DFT results

O6Ru2Sr [P-31m, No. 162], biaxially strained by -4.5% in the (0001) plane, cell otherwise fixed by r²SCAN (remark: without LO-TO splitting) -> highest Γ-point phonon frequency 685 cm-1; vs expt.: unstrained O6Ru2Sr (layered hexagonal, Ru honeycomb, P-31m): highest zone-centre phonon 632.5 cm⁻¹ (powder, 300 K, polarized Raman)
FeGa6Ru [Pmn2_1, No. 31] by GGA-PBEsol (remark: doubtful: the gap is so narrow that the bands may be inverted) -> electron band mass 0.76 m0
Ca2Cl6Sr [P-62m, No. 189], keeping the Ca2SrBr6 lattice by vdW-DF2 -> calculated energy gap 3.88 eV
Rb4SSe3 [P3m1, No. 156] by PBE0 -> average volume per atom 38.2 Å³ per atom
Be4O3S [Amm2, No. 38], biaxially strained by +2% in the (001) plane, cell otherwise fixed by GGA-PBEsol -> static dielectric constant ε_0 9.7
AuCu2PSe4 [I-42m, No. 121] by HSEsol -> calculated energy gap 0.91 eV
AuPdSc2 [Fm-3m, No. 225] by HSE12s -> average volume per atom 18.8 Å³ per atom
GeSiC [P3m1], -2% uniaxial strain along [0001] by MACE-MPA-0 (machine-learned potential) -> lowest zone-center optical phonon frequency (negative if imaginary) 87.56 cm-1
NiAl [P63/mmc] by BEEF-vdW -> lowest zone-center optical phonon frequency (negative if imaginary) 202.6 cm-1
Mo2PtAg [Pmm2] by r²SCAN -> average volume per atom 15.6 Å³ per atom
In2Ga3As4Sb [I-4m2] by LAK -> calculated minimum vertical band gap 0.472 eV
As2Mg [I4_122, No. 98], strained +1.8% in shear between [110] and [001] by rSCAN -> calculated minimum vertical band gap 1.138 eV
CrB-type BW, ε_[010] = -2.4%, uniaxial by PET-OMat-S (machine-learned potential) -> average volume per atom 10.4 Å³ per atom; vs expt.: unstrained BW (I41/amd): volume 10.27 Å³/atom (diffraction)
BrHSSr [P6_3mc, No. 186] by MN15 -> calculated minimum vertical band gap 6.077 eV
AlSnY [P-6m2, No. 187] by GGA-PBEsol (remark: without LO-TO splitting) -> highest Γ-point phonon frequency 331 cm-1
Cd3MgS2Se2 [P3m1, No. 156] by PBEsol+D3 -> calculated minimum vertical band gap 0.982 eV
L12-ordered AgCu3 by HSE -> lowest zone-center optical phonon frequency (negative if imaginary) 123.4 cm-1
Na2PtF6 [Fm-3m] by GGA-PBEsol -> electron band mass 1.45 m0
Cd4PbSe3Te2 [Cm, No. 8] by mBEEF -> formation energy per atom -0.56 eV atom⁻¹
K2NiF4-type Ca2O4Si, strained +1.5% in shear between [001] and [100] by GGA-PBEsol -> lowest zone-center optical phonon frequency (negative if imaginary) 193.0 cm-1
Fe2Pd [Cmmm, No. 65] by LDA (VWN) -> D(E) averaged from about 0.2 eV below to about 0.2 eV above E_F 1.062 states/eV per atom, electron spin polarization in an energy window around E_F -63.67 %, maximum atom-resolved spin moment 2.702 μ_B
S8Tl2Zn5 [I-4m2, No. 119] by GGA-PBEsol -> Debye temperature from elastic constants 266.9 K
AlAs2Ga2Sb5 [R3m, No. 160] by r²SCAN -> D(E) averaged from about 0.2 eV below to about 0.2 eV above E_F 0.125 states/eV per atom
CN3Ta2W2 [P3m1, No. 156] by GGA-PBEsol -> bulk modulus K 379 GPa
CoLi4 [I4/m, No. 87] by HSE -> D(E) averaged from about 0.2 eV below to about 0.2 eV above E_F 0.305 states/eV per atom, electron spin polarization in an energy window around E_F 3.06 %, maximum atom-resolved spin moment 2.232 μ_B
Nb2W5 [R-3m, No. 166], ε_biax = +1% in the (0001) plane by PET-MAD-S 1.6 (machine-learned potential) -> average volume per atom 16.7 Å³ per atom
AsSeSn2 [R-3m, No. 166] by SevenNet-0 (machine-learned potential) -> formation energy per atom -0.26 eV atom⁻¹
Br6LiRbTe [P312, No. 149] by HISS -> stiffness matrix element C33 12.52 GPa, stiffness matrix element C44 4.93 GPa, Poisson's ratio ν_H in the Hill approximation 0.305, longitudinal sound velocity v_l (polycrystalline) 2.227 km s⁻¹, shear sound speed (polycrystalline) 1.179 km s⁻¹, Debye temperature from elastic constants 118.0 K
HfTa2Nb2 [C2/m] by optB88-vdW (remark: doubtful: it includes the strain energy of another functional's geometry) -> formation energy per atom 0.04 eV atom⁻¹
MgPd5Se [P4/mmm, No. 123] by MS-B86bl -> formation energy per atom -0.43 eV atom⁻¹
Al2Co [Fm-3m, No. 225], keeping the PtAl2 lattice by LDA -> net spin moment 0.00 μB per atom
AgCl3F3SnTl [P1, No. 1] by r²SCAN -> ρ 4.537 g/cc, mean NN distance 2.281 Å, unit-cell edge length a 6.122 Å, cell length b 6.146 Å, lattice constant c 6.542 Å, mean nearest-neighbour (NN) separation for fluorine 1.982 Å